Calculated properties

With r²SCAN, we obtain for an atomically thin sheet of Y2C2IBr (Cm) (thickness 1 layer) (remark: doubtful) a work function Φ of 4.34 eV. With rev-vdW-DF2, we obtain for a sheet of H2CoO2 (P-3m1) (3 layers) a work function Φ of 2.25 eV. With GGA-PBE, we obtain for a (010) film of TiSi (about 12 Å thick, with Ta for the outermost Ti) a work function Φ of 3.88 eV. When TaS2 (P63/mmc) is measured, the work function is 5.6 eV. With r²SCAN, we obtain for an atomically thin sheet of 3R-tantalum(IV) sulfide (layer count 2) a work function Φ of 6.08 eV. Calculations on an atomically thin sheet of TaMo3S8 with DFT-LDA yield a work function Φ of 6.14 eV. Calculations on an atomically thin sheet of ZrTi2Se6 with GGA-PBE yield a work function Φ of 5.31 eV. Calculations on the (11-20) surface of HfTaCN (R3m) (t_film = 6.3 Å) with rev-vdW-DF2 yield a work function Φ of 4.01 eV. With rev-vdW-DF2, we obtain for an atomically thin sheet of TaAsCl (R3m) (layer count 3) (remark: doubtful) a work function Φ of 5.06 eV. With GGA-PBE, we obtain for the (11-20) surface of HfMoCN (P3m1) (t_film = 7.4 Å) a work function Φ of 3.88 eV. Calculations on the (110) surface of CoPdNi (I4mm) (t_film = 5.5 Å) with GGA-PBE yield a work function Φ of 4.55 eV. With DFT-LDA, we obtain for an atomically thin sheet of WReS3Te (P2_1/m) (layer count 2) a work function Φ of 4.05 eV. With GGA-PBEsol, we obtain for the (10-10) surface of HfZr2CN2 (P-3m1) (t_film = 11.2 Å) a work function Φ of 3.58 eV. With DFT-LDA, we obtain for a thin film exposing the (10-10) face of nickel monotelluride (around 10 angstroms thick, outermost tellurium swapped out for sulfur) a work function Φ of 5.55 eV. When Ag (Fm-3m) is measured, the work function is 4.7 eV (photoelectric). With GGA-PBEsol, we obtain for the (0001) surface of Ag (R-3m) (4.9 Å film) (remark: doubtful: the k-mesh, or the interpolation on it, may be too coarse) a work function Φ of 4.59 eV. In experiments on FeTe (P4/nmm), the work function is 4.43 eV (film, 10 layers, (001) face, UPS). With r²SCAN+rVV10, we obtain for an atomically thin sheet of tetragonal iron monotelluride (layer count 3) a work function Φ of 4.84 eV. Measurements on Co (hcp, P63/mmc) find a work function of 5.1 eV ((0001) face, 300 K, photoemission). With DFT-LDA, we obtain for the (0001) surface of dhcp cobalt metal (P6_3/mmc) (t_film = 4.0 Å) a work function Φ of 5.37 eV. With GGA-PBEsol, we obtain for the (11-20) surface of tungsten monophosphide (P-6m2) (t_film = 8.0 Å) a work function Φ of 4.74 eV. Calculations on an atomically thin sheet of TaInPI (P3m1) (thickness 1 layer) with DFT-LDA (remark: doubtful) yield a work function Φ of 3.42 eV. Calculations on the (100) surface of indium monobismuthide (P4/nmm) (t_film = 9.9 Å) with PW91 yield a work function Φ of 3.99 eV. Calculations on the (001) surface of TiAl4 (Immm) (t_film = 21.1 Å) with GGA-PBE yield a work function Φ of 4.64 eV. With DFT-LDA, we obtain for the (110) surface of TiNbRu2 (Fm-3m) (8.7 Å film) a work function Φ of 4.73 eV. In experiments on Fe (Im-3m), the work function is 4.4 eV ((001) face, approximate value). Calculations on the (001) surface of elemental iron (Fm-3m) (t_film = 3.4 Å) with GGA-PBE (remark: doubtful) yield a work function Φ of 4.88 eV. Calculations on the (001) surface of C54 titanium digermanide (Fddd) (t_film = 8.7 Å) with GGA-PBEsol yield a work function Φ of 4.05 eV. Calculations on a thin film exposing the (001) face of Sr2AuC (around 10 Å in thickness) with GGA-PBE yield a work function Φ of 2.85 eV. With DFT-LDA, we obtain for a thin film exposing the (100) face of nickel monosilicide (around 8 angstroms thick, outermost silicon swapped out for aluminum) a work function Φ of 4.32 eV. Calculations on the (100) surface of vanadium(IV) sulfide (P4_2/mnm) (t_film = 11.3 Å) with GGA-PBEsol yield a work function Φ of 5.73 eV. Calculations on the (111) surface of Rb2SbCl6 (Fm-3m) (t_film = 5.8 Å) with optB88-vdW yield a work function Φ of 5.48 eV. Calculations on the (110) surface of TiRhCoAl (P4mm) (t_film = 6.4 Å) with RPBE yield a work function Φ of 4.53 eV. With DFT-LDA, we obtain for the (11-20) surface of NiCo2Ge2 (P3m1) (t_film = 7.7 Å) a work function Φ of 5.07 eV. Calculations on a thin film exposing the (001) face of lead sulphide (around 15 angstroms thick, outermost lead swapped out for zinc) with r²SCAN yield a work function Φ of 5.30 eV. Calculations on the (010) surface of CoPd2Ni3 (Amm2) (t_film = 3.7 Å) with WC yield a work function Φ of 4.74 eV. Calculations on the (110) surface of Na2HgSn (F-43m) (t_film = 5.1 Å) with GGA-PBEsol yield a work function Φ of 2.68 eV.